DFT results

1. Cs2NaAlBr6 in Fm-3m: PET-OMat-S (machine-learned potential) mean atomic volume 34 A^3/atom
2. TiNi5Al4 in P4/mmm: HSE06 mean atomic volume 12 A^3/atom
3. CuAgB2S4 in I-4, +2.4% biaxial strain in the (100) plane: PBEsol mean atomic volume 15 A^3/atom
4. polonium dioxide (PoO2) in Fm-3m, +1% biaxial strain in the (001) plane: SOGGA mean atomic volume 14 A^3/atom [experiment: unstrained PoO2 (Fm-3m): volume = 14.93 Å³/atom (diffraction)]
5. SrLa2O4 in Fd-3m: r²SCAN+rVV10 mean atomic volume 19 A^3/atom
6. ordered MoS1.75Te0.25 in R3m: r²SCAN+SOC mean atomic volume 19 A^3/atom
7. CuAu-ordered Ga0.5Al0.5As in P-4m2, -2.25% biaxial strain in the (100) plane: r2SCAN mean atomic volume 22 A^3/atom
8. Mo6B3C in Amm2, -0.5% biaxial strain in the (001) plane: r2SCAN mean atomic volume 11 A^3/atom
9. MgTi in P-6m2: MACE-MPA-0 (machine-learned potential) mean atomic volume 19 A^3/atom
10. IrRhSn4 in P4/mmm: r2SCAN mean atomic volume 21 A^3/atom
11. TaWS3Te in P3m1: rVV10 mean atomic volume 21 A^3/atom
12. CaAgAsO4 in Cmcm: r²SCAN+D3(BJ) mean atomic volume 14 A^3/atom
13. ordered CsBr0.75I0.25 in Cmmm: AM05 mean atomic volume 52 A^3/atom
14. Cu3Au-type Ni3Sn: PBEsol mean atomic volume 12 A^3/atom [experiment: volume = 13.03 Å³/atom (diffraction)]
15. ordered HgS0.2Se0.8 in I-4: r²SCAN+D3(BJ)-ATM mean atomic volume 28 A^3/atom
16. MgCd2Hg3Te6 in P3m1: PET-MAD-S 1.6+D3(BJ) (machine-learned potential) mean atomic volume 34 A^3/atom
17. ordered Mg0.75Zn0.25O in Cmmm, at 8 GPa: AM05 mean atomic volume 9 A^3/atom
18. AgAuZnSiSe4 in I-4: PBEsol mean atomic volume 23 A^3/atom
19. Hg6SSe5 in P3m1: Stillinger-Weber (force field) mean atomic volume 28 A^3/atom
20. Y2GeS in R-3m: r2SCAN mean atomic volume 24 A^3/atom
21. C40 chromium disilicide in P6222, at 15 GPa: PBEsol mean atomic volume 11 A^3/atom [experiment: CrSi2 (P6422) at ambient pressure: volume = 12.02 Å³/atom (diffraction)]
22. Pd7Zn in Fm-3m: r2SCAN mean atomic volume 15 A^3/atom
23. lanthanum oxybromide (LaOBr) in P4/nmm, at 0.5 GPa: HSE06 mean atomic volume 22 A^3/atom [experiment: LaOBr (P4/nmm) at ambient pressure: volume = 21.31 Å³/atom (diffraction)]
24. PdIn2 in Fm-3m: r²SCAN+SOC mean atomic volume 22 A^3/atom